Computed values

V2PdNiO8 in P-3m1 by r2SCAN+U => mean on site force constant (Ni) 183 N/m, mean on site force constant (Pd) 578 N/m, mean on site force constant (V) 701 N/m, mean on site force constant (O) 257 N/m
CuSbO3F in P-1 by r2SCAN meta-GGA => mean phonon frequency (Cu) 210 cm-1, mean phonon frequency (Sb) 225 cm-1, mean phonon frequency (O) 464 cm-1, mean phonon frequency (F) 296 cm-1
Al4BaO7 in Pnma, temp. 300 K by r2SCAN meta-GGA => median free path (heat carriers) 2.3 nm, median speed (heat carriers) 2.0 km/s, median lifetime (heat carriers) 1.3 ps
NdTeCl in P4/nmm by r2SCAN+rVV10 => highest phonon frequency 275 cm-1, mean phonon frequency 133 cm-1, Debye temperature of the mean phonon frequency 255 K, widest phonon gap 0 cm-1, zero point energy 24.7 meV/atom, isochoric specific heat at 298 K 0.234 J/(g K)
SrZn(OH)4·H2O in P-1, electrons by r2SCAN + spin-orbit coupling => Seebeck coefficient at 600 K (doping 1e+18 per cm³) -485 μV/K, Seebeck coefficient at 600 K (doping 1e+19 per cm³) -290 μV/K, Seebeck coefficient at 600 K (doping 1e+20 per cm³) -118 μV/K
Ga2Se2S in Cc, temp. 300 K by r2SCAN meta-GGA => lattice thermal conductivity 4.0 W/(m K), isotopically pure lattice thermal conductivity 4.1 W/(m K), lattice thermal conductivity in 100 nm grains 2.2 W/(m K), lattice thermal diffusivity 2.6 mm²/s, isochoric heat capacity 1.57 MJ/(m³ K), heat capacity weighted anharmonic linewidth percent of frequency 1.2
W2HoLiO8 in P2/c, temp. 300 K by r2SCAN meta-GGA => lattice thermal conductivity (a) 2.0 W/(m K), lattice thermal conductivity (b) 1.0 W/(m K), lattice thermal conductivity (c) 1.5 W/(m K)
AlBaGeF in P4/nmm by r2SCAN meta-GGA => highest mode slope 5.6 cm-1/GPa, highest mode Gruneisen parameter 0.89, least Gruneisen parameter of modes from 50 cm-1 -0.2, bulk modulus 53 GPa
TaCuRb2S4 in Fddd, temp. 300 K by r2SCAN+rVV10 => lattice thermal conductivity within one 100 nm grain (a) 1.5 W/(m K), lattice thermal conductivity within one 100 nm grain (b) 0.53 W/(m K), lattice thermal conductivity within one 100 nm grain (c) 0.36 W/(m K)
Nd3WO9B in P63 by r2SCAN meta-GGA => largest shear thickness coupling k2 3.3 %, largest clamped film e31f 0.40 C/m², largest harvesting figure 1.3 GPa
La2Ni2Zn in Immm by r2SCAN meta-GGA => rms displacement along one axis at 0 K (La) 0.042 Å, rms displacement along one axis at 0 K (Ni) 0.055 Å, rms displacement along one axis at 0 K (Zn) 0.047 Å
CdBeSi2P4 in I-4 by r2SCAN meta-GGA => mean longitudinal polar phonon 56 meV
ZrSrTeO6 in P-31c, hole-type charge carriers by r2SCAN + spin-orbit coupling => highest power factor over relaxation time (300 K) 11 ×10¹⁰ W/(m K² s), highest power factor over relaxation time (600 K) 14 ×10¹⁰ W/(m K² s), highest power factor over relaxation time (900 K) 15 ×10¹⁰ W/(m K² s)
VP2S6 in P1 by r2SCAN+rVV10 and HSE06 (remark: signs depend on the cell's orientation) => piezoelectric stress coefficient (e21) -0.16 C/m², piezoelectric stress coefficient (e22) -0.11 C/m², piezoelectric stress coefficient (e23) 0.00 C/m², piezoelectric stress coefficient (e24) 0.06 C/m², piezoelectric stress coefficient (e25) -0.08 C/m², piezoelectric stress coefficient (e26) 0.02 C/m²
Y2CaTe2Se2 in P2/m, temp. 600 K by r2SCAN+rVV10 => median free path (heat carriers) 13 nm, median speed (heat carriers) 1.8 km/s, median lifetime (heat carriers) 7.3 ps
SrCaTiO4 in I4mm by r2SCAN meta-GGA => strongest Raman line 619 cm-1, strongest Raman line percent of area 69, strongest Raman line efficiency 170 ×10⁻⁹ per cm per sr, total Raman efficiency 250 ×10⁻⁹ per cm per sr, mean electronic permittivity 4.60
cadmium monosulfide in P63mc by r2SCAN+rVV10 and r2SCAN => elastic constant (C11) 86.1 GPa, elastic constant (C12) 56.1 GPa, elastic constant (C13) 47.3 GPa, elastic constant (C33) 95.4 GPa, elastic constant (C44) 13.8 GPa
CuSeO3·2H2O in P212121 by r2SCAN meta-GGA => rms displacement at 298 K (Cu, a) 0.104 Å, rms displacement at 298 K (Cu, b) 0.096 Å, rms displacement at 298 K (Cu, c) 0.108 Å, rms displacement at 298 K (H, a) 0.173 Å, rms displacement at 298 K (H, b) 0.163 Å, rms displacement at 298 K (H, c) 0.183 Å
MnMg2O4 in Cmmm by r2SCAN+U => mean phonon frequency (Mg) 334 cm-1, mean phonon frequency (Mn) 357 cm-1, mean phonon frequency (O) 481 cm-1
HfMnSb2O8 in Cmmm, temp. 600 K by r2SCAN+U => median free path (heat carriers) 28 nm, median speed (heat carriers) 3.3 km/s, median lifetime (heat carriers) 8.6 ps
SrZrO3 in P4mm by r2SCAN meta-GGA (remark: without LO-TO splitting) => highest zone-center phonon frequency 562 cm-1
D019 SnNi3 by PBEsol + spin-orbit coupling => resistivity at 300 K (a) 17 μΩ cm, resistivity at 300 K (c) 6.7 μΩ cm; vs experiment: resistivity = 6.5 μΩ cm (single crystal, 300 K, resistivity with current along c)
SnRhPr in P-62m by r2SCAN meta-GGA => highest phonon frequency 190 cm-1, mean phonon frequency 112 cm-1, Debye temperature of the mean phonon frequency 215 K, widest phonon gap 20 cm-1, zero point energy 20.8 meV/atom, isochoric specific heat at 298 K 0.201 J/(g K)
Ga2PtLi in Fm-3m by r2SCAN meta-GGA => plasma energy 7.3 eV, root mean square Fermi speed 1.17 ×10⁶ m/s, states of both spins at Fermi level 0.21 per eV per atom, electron phonon coupling lambda 0.50, transport electron phonon coupling 0.49, phonon energy below which half of the transport coupling lies 9.6 meV
Mg2CaSb2 in P-3m1, temp. 600 K by r2SCAN+rVV10 => cubic forces at classical thermal displacements percent of harmonic 28, four phonon percent of heat carrying phonons scattering 13, tunnelling percent of conductivity 4
Ba2Gd(BO3)2Cl in P21/m by r2SCAN meta-GGA => energy above hull 0.0 meV/atom, cohesive energy 6.40 eV/atom, density 4.96 g/cm³
AlZnON in Pca21, conduction-band electrons by HSE06 + spin-orbit coupling => Seebeck coefficient at 900 K (doping 1e+18 per cm³) -480 μV/K, Seebeck coefficient at 900 K (doping 1e+19 per cm³) -285 μV/K, Seebeck coefficient at 900 K (doping 1e+20 per cm³) -116 μV/K
strontium scandate in Pnma, temp. 300 K by r2SCAN meta-GGA => frequency below which heat is carried in 100 nm grains (50%) 115 cm-1, frequency below which heat is carried in 100 nm grains (90%) 286 cm-1
AlFeSrO4 in I-4 by r2SCAN+U => mean phonon frequency (Sr) 113 cm-1, mean phonon frequency (Fe) 284 cm-1, mean phonon frequency (Al) 469 cm-1, mean phonon frequency (O) 433 cm-1
Hf2Zr2C3 in C2/m by r2SCAN meta-GGA => superconducting temperature at other mu star (0.10) 0.35 K, superconducting temperature at other mu star (0.16) 0.00 K
calcium titanium trioxide in Imma, hole-type charge carriers by HSE06 + spin-orbit coupling => Seebeck coefficient at 300 K (doping 1e+18 per cm³) 640 μV/K, Seebeck coefficient at 300 K (doping 1e+19 per cm³) 442 μV/K, Seebeck coefficient at 300 K (doping 1e+20 per cm³) 247 μV/K, Seebeck coefficient at 300 K (doping 1e+21 per cm³) 84 μV/K
In3SiF7 in Cm by r2SCAN meta-GGA (remark: signs depend on the cell's orientation) => second-harmonic coefficient (d33) 10.6 pm/V, second-harmonic coefficient (d11) -6.67 pm/V, second-harmonic coefficient (d32) 4.47 pm/V, second-harmonic coefficient (d13) -3.20 pm/V, second-harmonic coefficient (d12) -3.06 pm/V, second-harmonic coefficient (d31) 3.04 pm/V